Compound  Symmetry  Case  Method  Remark  Result  measured
CdHgS2  No. 156  +1% axial strain in the [0001] direction  Stillinger-Weber (force field)  without LO-TO splitting  top optical phonon 369 cm-1  -
AgNiO2  No. 63  -  r2SCAN  -  density of states within about 0.4 eV of the Fermi level 0.443 states/eV per atom; largest spin moment on one atom 0.978 μB  AgNiO2 (2H hexagonal, charge-ordered sqrt3 x sqrt3 cell, P6322): ordered moment = 1.522 μB (for Ni, 4 K, neutron powder diffraction)
wurtzite GaP  No. 186  +2.4% axial strain in the [11-20] direction  r2SCAN+D4  -  volume 20.3 Å³/atom  unstrained GaP (F-43m): volume = 20.24 Å³/atom (diffraction)
LaScTa2O8  No. 8  -  PBEsol  doubtful  mean electron mass 1.53 m_e  -
SnSi5C4Ge2  No. 156  uniaxial ε_[1-100] = -1.5%, ε⊥ = 0  vdW-DF-cx  -  density of states within about 0.4 eV of the Fermi level 0.166 states/eV per atom  -
CoSe  No. 194  +1.5% axial strain in the [0001] direction  PBE+rVV10L  doubtful  mean Fermi velocity 3.099 10⁵ m/s  -
MnHfO3  R-3  -  PBE  -  energy of formation -2.64 eV/atom  -
KLaTi2O6  No. 38  -  PBE  -  mean electron mass 1.01 m_e  -
InGaBi2  No. 160  (0001)-plane biaxial strain: -0.8%  LDA  -  volume 33.4 Å³/atom  -
HfO2  P42/nmc  -1.2% biaxial strain in the (001) plane  HSE06@PBE  -  calculated band gap 6.44 eV  unstrained HfO2 (monoclinic, P21/c): band gap = 6.0 eV (approximate)
Ga4P3As  No. 25  -  GFN1-xTB (tight binding)  -  volume 22.8 Å³/atom  -
Hf3P2S3  P-62m  -  MACE-MPA-0 (machine-learned potential)  -  lowest optical phonon at the zone centre (negative if imaginary) 74.73 cm⁻¹  -
NbTi3O8  No. 12  (100)-plane biaxial strain: -1.2%  r2SCAN  doubtful: the average over energy may be far from the value at the Fermi level itself, and can even change the other way  density of states within about 0.4 eV of the Fermi level 0.347 states/eV per atom  -
Ag2PdSn  No. 6  -  PBEsol  -  density of states within about 0.2 eV of the Fermi level 0.361 states/eV per atom  -
InAg3Li4S4  No. 215  -  LDA  -  mean electron mass 0.54 m_e  -
Cd2SSe  No. 115  -  LDA  -  calculated band gap 0.51 eV  -